formula  symmetry  theory  remark  result  observed
MgMn4S3Se2  R3m  DFT-LDA  not the ground state  density of states within about 0.2 eV of the Fermi level 0.367 states/eV per atom; spin polarisation near the Fermi level -68.62 %; largest spin moment on one atom 4.660 μB  -
fluorite-type purple plague  -  MACE-MPA-0 (machine-learned potential)  -  volume 18.5 Å³/atom  volume = 18.00 Å³/atom (diffraction)